## (001)-oriented WMoC surface (space group P2₁/c, #14), 12.1 Å slab
DFT-PBE results
calculated energy band gap: 0.0 eV

## (112̄0)-oriented rhombohedral elemental antimony surface, 19.5 Å slab
DFT-PBEsol results
calculated energy band gap: 0.0 eV
expt.: bulk Sb (amorphous): band gap 0.1 eV

## orthorhombic germanium(II) sulfide (space group Pnma, #62)
DFT (LDA) results
calculated energy band gap: 0.8 eV
expt.: band gap 1.65 eV (orthorhombic, direct)

## BN (space group F-43m)
DFT-PBEsol results
calculated energy band gap: 4.3 eV
expt.: band gap 6.1 eV (cubic, single crystal, indirect, absorption onset, reflectance and transmittance)

## (110)-oriented cubic lanthanum oxide fluoride surface (space group F4̄3m, #216), 4.1 Å slab
HSE06@PBE results
calculated energy band gap: 5.5 eV

## ZrSnH₃ (space group Cmcm, #63)
TPSS results
calculated energy band gap: 0.0 eV

## In3GaSe3S (space group Pm), sheet, 1 layer
HSE06@PBE results
calculated energy band gap: 2.4 eV

## β-tin(IV) nitride
HSEsol results
calculated energy band gap: 1.3 eV
expt.: Sn3N4 (γ, spinel, Fd-3m): band gap 1.55 eV

## Sb4SeTe5 (space group C2/m)
DFT-PBE results
remark: doubtful: the gap is so narrow that the bands may be crossed or inverted
calculated energy band gap: 0.1 eV

## HfVTi₂Si₈ (space group Cm, #8)
DFT-PBE results
calculated energy band gap: 0.0 eV

## low quartz (silicon dioxide), (0001) face, 9.1 Å slab
HSE06@PBE results
calculated energy band gap: 5.6 eV
expt.: bulk SiO2 (quartz, P3121): band gap 9.0 eV (approximate)

## Ti3AlN4 (space group P3m1), (11-20) surface, 4.8 Å film
DFT-PBEsol results
calculated energy band gap: 0.0 eV

## (112̄0)-oriented GeSi₅ surface (space group P3m1, #156), hydrogen-terminated film, 3.9 Å thick
HSE06@PBE results
calculated energy band gap: 2.8 eV

## (010)-oriented In₂AlP₂Sb surface (space group Imm2, #44), 4.3 Å slab
DFT-r2SCAN results
calculated energy band gap: 1.2 eV

## ordered Sc₀.₇₅In₀.₂₅N (space group Pmmm, #47)
GW (G0W0@PBEsol) results
calculated energy band gap: 1.6 eV

## (112̄0)-oriented rhombohedral LN surface (space group R3c, #161), 5.1 Å slab
HSE06@PBE results
calculated energy band gap: 5.5 eV
expt.: bulk LiNbO3 (R3c): band gap 4.0 eV (approximate value)

## (110)-oriented cadmium(II) selenide surface (space group Fm3̄m, #225), 16.0 Å slab
DFT-PBEsol results
calculated energy band gap: 0.0 eV
expt.: bulk CdSe (phase not stated): band gap 1.74 eV (bulk material)

## (010)-oriented tantalum(V) oxide surface (space group Cmmm, #65), 13.0 Å slab
HSE06@PBE results
calculated energy band gap: 2.8 eV
expt.: bulk Ta2O5 (phase not stated): band gap 3.9 eV

## (001)-oriented rock-salt magnesium sulphide surface (space group Fm3̄m, #225), 15.5 Å slab
HSE06@PBE results
calculated energy band gap: 3.9 eV

## (100)-oriented Pd₂GaSb surface (space group Pmn2₁, #31), 7.4 Å slab
DFT-r2SCAN results
calculated energy band gap: 0.0 eV

## (010)-oriented MgSc₂GeO₆ surface (space group P2₁/c, #14), 8.0 Å slab
DFT-HSE06 results
calculated energy band gap: 4.5 eV

## (001)-oriented ordered Sc₀.₅In₀.₅N surface (space group I4₁/amd, #141), 9.1 Å slab
WC results
calculated energy band gap: 0.2 eV

## (010)-oriented ordered Sn₀.₅Si₀.₅O₂ surface (space group P2₁2₁2, #18), 4.9 Å slab
WC results
calculated energy band gap: 3.0 eV

## rock-salt calcium monoselenide (space group Fm3̄m, #225)
GLLB-SC results
calculated energy band gap: 4.1 eV
expt.: band gap 3.85 eV

## NbMn, (010) slab, around 11 Å thick, {110} surface in the parent cubic setting, substitutional Fe on the outermost Mn sites
DFT-PBEsol results
calculated energy band gap: 0.0 eV

## (111)-oriented gold surface, 7.0 Å slab
DFT-PBE results
calculated energy band gap: 0.0 eV
expt.: bulk Au (Fm-3m): band gap 0 eV (a metal, no gap)

## ordered Ga₀.₅Al₀.₅As₀.₅Sb₀.₅ (space group P3m1, #156)
HSE06@PBE results
calculated energy band gap: 0.9 eV

## Y₄Ni₃PtSb₄ (space group P4̄3m, #215)
DFT-PBE results
remark: doubtful: the gap is so narrow that the bands may be crossed or inverted
calculated energy band gap: 0.1 eV

## (112̄0)-oriented ordered AlP₀.₅As₀.₅ surface (space group R3m, #160), 9.9 Å slab
DFT (LDA) results
calculated energy band gap: 0.8 eV

## HfTiO4, (100) film, about 8 Å thick
DFT-HSE06 results
calculated energy band gap: 4.6 eV

## germanium monotelluride, 2D sheet
HSE03 results
calculated energy band gap: 1.0 eV

## LiCuTi₄S₈ (space group F4̄3m, #216)
HSEsol results
calculated energy band gap: 0.0 eV